| compound | symmetry | case | experiment | method | remark | result |
|---|---|---|---|---|---|---|
| WAs2 | C2/m | +2.4% biaxial strain in the (001) plane | - | PET-OMAD-S (machine-learned potential) | - | strain energy per atom 12.93 meV per atom; mean in-plane stress (negative in compression) 4.943 GPa |
| Mo2TiS2Se4 | P3m1 | - | - | r2SCAN+D3(BJ) | - | lattice parameter a 3.311 angstrom; lattice parameter c 19.44 angstrom; density ρ 5.575 g/cm³; nearest-neighbor distance averaged over all atoms 2.494 angstrom; smallest first-neighbour distance of sulfur 2.427 angstrom; maximum first-shell S–neighbour separation r_max 2.432 angstrom |
| NbTiPbBaO6 | I4/mmm | - | - | r2SCAN meta-GGA | - | volume per atom 13.1 Å³/atom |
| Ag4Ni3Mo | R3m | - | - | PET-OMat-S (machine-learned potential) | - | lowest Γ-point phonon frequency excluding acoustic modes (imaginary reported as negative) 35.62 cm^-1 |
| Nb8Al | I4/mmm | - | - | DFT-LDA | - | density of electronic states g(E) within roughly 0.2 eV on either side of the Fermi level 1.072 states/eV per atom |
| PtRu3Zr2Si2Ge | Amm2 | - | - | PET-OMat-S (machine-learned potential) | - | ΔEf -0.71 eV per atom |
| BaYMn4P4 | P4/mmm | - | - | HSE06 hybrid DFT | doubtful | ΔEf -0.79 eV per atom |
| Co6V5Si | Cmmm | - | - | BEEF-vdW | - | net magnetization 0.87 μB per atom |
| Ni3Co4Ag | P3m1 | -2.25% biaxial strain in the (0001) plane | - | DFT (PBEsol) | - | volume per atom 10.9 Å³/atom |
| Be3Zn4S6Se | R3m | - | - | r2SCAN meta-GGA | - | volume per atom 17.8 Å³/atom |
| AlScCs2C4O12 | P-1 | - | - | SevenNet-0 (machine-learned potential) | - | ΔEf -2.06 eV per atom |
| SnLi2GeS4 | Cm | - | - | HSE06 hybrid DFT | - | me* 0.39 m_e |
| CoFeRu4Sc6 | P4/mmm | +3% uniaxial strain along [100], other dimensions held | - | optB88-vdW | - | density of electronic states g(E) within roughly 0.4 eV on either side of the Fermi level 0.876 states/eV per atom; spin polarization P close to the Fermi level -22.60 %; largest on-site spin moment 1.746 Bohr magnetons |
| Ag6SbNbS8 | P-4m2 | - | - | LAK | - | calculated direct band gap 2.033 eV |
| ZnCuP2O7 | C2/c | - | - | r2SCAN meta-GGA | - | harmonic average of the effective mass of holes over crystal directions 1.950 m_e; largest on-site spin moment 0.727 Bohr magnetons; total energy with respect to the C2-ordered phase -1.580 meV per atom |
| Ga3BP4 | Amm2 | - | - | HSE06 hybrid DFT | - | volume per atom 18.0 Å³/atom |
| FeMg7O8 | P4/mmm | - | - | DFT (PBEsol) | - | volume per atom 9.4 Å³/atom |
| bromoform (CHBr3) | P63 | at 2 GPa | - | HSE06+D3 | - | lattice parameter a 6.116 angstrom; lattice parameter c 6.680 angstrom; density ρ 3.879 g/cm³; nearest-neighbor distance averaged over all atoms 1.581 angstrom; smallest first-neighbour distance of carbon 1.083 angstrom; maximum first-shell C–neighbour separation r_max 1.083 angstrom |
| Sr2Pd4As3Bi | P-4m2 | - | - | SOGGA | - | ΔEf -0.71 eV per atom |
| InCuSe2 | R-3m | -1.5% biaxial strain in the (0001) plane | unstrained InCuSe2 (I-42d): volume 24.29 Å³/atom (diffraction) | r2SCAN meta-GGA | - | volume per atom 19.9 Å³/atom |
| ZnAu2Ba2 | C2/m | -0.8% biaxial strain in the (001) plane | - | PET-OMAD-S (machine-learned potential) | - | strain energy per atom 0.641 meV per atom; mean in-plane stress (negative in compression) -0.446 GPa |
| Sn3PdPt2LaCa2 | Amm2 | - | - | DFT (PBEsol) | - | calculated bandgap energy 0.00 eV |
| ZnCdCs2F6 | Fm-3m | - | - | PET-MAD-S 1.6 (machine-learned potential) | - | longitudinal acoustic velocity (polycrystalline average) 4.400 km/s; transverse elastic wave velocity in the polycrystal 2.326 km/s; Debye temperature (elastic) 305.4 K |
| PdSrF6 | R-3m | - | - | r2SCAN meta-GGA | - | calculated direct band gap 2.458 eV |
| LuSeCl | Pmmn | - | - | DD-r2SCANH | - | calculated direct band gap 3.826 eV |
| Pt5Mo3 | P4/mmm | - | - | r2SCAN meta-GGA | - | ΔEf -0.33 eV per atom |
| InPt2 | P6_3/mmc | - | - | LDA (VWN) | - | density of electronic states g(E) within roughly 0.2 eV on either side of the Fermi level 0.312 states/eV per atom |
| A15 Nb3Ge | - | -1% biaxial strain in the (111) plane | unstrained Nb3Ge (A15, Pm-3n): band gap 0 eV (a metal, no gap) | SG4 | - | calculated bandgap energy 0.00 eV |
| rock-salt NbC | Fm-3m | - | shear modulus 182 GPa, Young's modulus 580 GPa, C11 620 GPa (rock salt, single crystal), C12 200 GPa (rock salt, single crystal) | HSE06 hybrid DFT | - | density of electronic states g(E) within roughly 0.2 eV on either side of the Fermi level 0.294 states/eV per atom; mean Fermi speed 10.03 10⁵ m/s; polycrystalline shear modulus in the Voigt-Reuss-Hill approximation 230.1 GPa; polycrystalline Young's modulus (Hill) 560.7 GPa; C11 722.7 GPa; C12 136.8 GPa |
| Hg6Ca2S5Se3 | P3m1 | - | - | PET-OMat-S+D3(BJ) (machine-learned potential) | - | volume per atom 28.3 Å³/atom |
| Y2AsSb | P3m1 | - | - | r2SCAN meta-GGA | - | density ρ 5.621 g/cm³; nearest-neighbor distance averaged over all atoms 2.998 angstrom |
| Ir6TiZr | Fm-3m | +0.8% uniaxial strain along [001] | - | PET-MAD-S 1.6 (machine-learned potential) | - | volume per atom 14.9 Å³/atom |